Ag2BiAsS4 (C2/m) by PBEsol+D3 (remark: doubtful: it includes the strain energy of another functional's geometry) → formation energy from the elements -0.3 eV atom⁻¹
Ge3Hf3N8 (P-6) by LDA (remark: doubtful: it includes the strain energy of another functional's geometry) → formation energy from the elements -1.0 eV atom⁻¹
Ni3TaGeSi3 (Pm) by revPBE (remark: doubtful: it includes the strain energy of another functional's geometry) → formation energy from the elements -0.2 eV atom⁻¹
MoTaN2 (Imm2) by SCAN (remark: doubtful: it includes the strain energy of another functional's geometry) → formation energy from the elements -0.9 eV atom⁻¹
PbRb2Cl6 (Fm-3m) by r²SCAN → formation energy from the elements -1.5 eV atom⁻¹ [measured: formation enthalpy -1293 kJ/mol (single crystal, 298 K)]
fluorite-type SrCl2, initially fluorite-type by PBEsol → formation energy from the elements -2.6 eV atom⁻¹ [measured: formation enthalpy -828.4 kJ/mol (298 K)]
TiCo2Al (P4/mmm) by r²SCAN → formation energy from the elements -0.5 eV atom⁻¹ [measured: TiCo2Al (Fm-3m): formation enthalpy -220 kJ/mol (powder, 298 K, high-temperature direct synthesis calorimetry)]
GaNaSe2 (I-42d) by PBE → formation energy from the elements -0.9 eV atom⁻¹
MoHfTaC3 (P3m1) by PBEsol → formation energy from the elements -0.6 eV atom⁻¹
BiCuS2 (P3m1) by SevenNet-l3i5 (machine-learned potential) → formation energy from the elements -0.1 eV atom⁻¹ [measured: BiCuS2 (Pnma): formation enthalpy -138.2 kJ/mol (298 K, EMF)]
FeSi-type AlPt by TPSS → formation energy from the elements -1.0 eV atom⁻¹ [measured: formation enthalpy -47.95 kcal/mol, or -1.04 eV/atom (298 K)]
GaCu2Ag (P4/mmm) by LDA (remark: doubtful: it includes the strain energy of another functional's geometry) → formation energy from the elements 0.0 eV atom⁻¹
Bi3GaIn2 (P3m1) by PET-OMAD-S (machine-learned potential) → formation energy from the elements 0.1 eV atom⁻¹
Cu4CrF7 (R3m) by PBE+U → formation energy from the elements -1.8 eV atom⁻¹
WTaS2Se2 (P-6m2) by PBE+D3(BJ) → formation energy from the elements -0.9 eV atom⁻¹
CuSbS2 (R3m) by AM05 (remark: doubtful: it includes the strain energy of another functional's geometry) → formation energy from the elements 0.0 eV atom⁻¹ [measured: CuSbS2 (Pnma): formation enthalpy -119 kJ/mol (298 K, EMF)]
NbTiCN (P3m1) by PET-MAD-S 1.6 (machine-learned potential) → formation energy from the elements -0.9 eV atom⁻¹
Nb3Ta2C5 (Immm) by MACE-MPA-0 (machine-learned potential) → formation energy from the elements -0.6 eV atom⁻¹
C54 NbSi2 (Fddd) by PBE → formation energy from the elements -0.5 eV atom⁻¹ [measured: NbSi2 (P6222): formation enthalpy -32.1 kcal/mol (298 K)]
Ga2In2SbAs3 (R3m) by LDA (remark: doubtful: it includes the strain energy of another functional's geometry) → formation energy from the elements -0.1 eV atom⁻¹
TiHfC2 (Pmmn) by PBE → formation energy from the elements -0.9 eV atom⁻¹
Nb2TaCN2 (P3m1) by PBEsol → formation energy from the elements -1.0 eV atom⁻¹
Ga2O3 (R3m) by PBEsol → formation energy from the elements -1.9 eV atom⁻¹ [measured: Ga2O3 (C2/m): formation enthalpy -255.8 kcal/mol (298 K, combustion)]
Mo3SnS8 (Pmm2) by SCAN (remark: doubtful: it includes the strain energy of another functional's geometry) → formation energy from the elements -0.6 eV atom⁻¹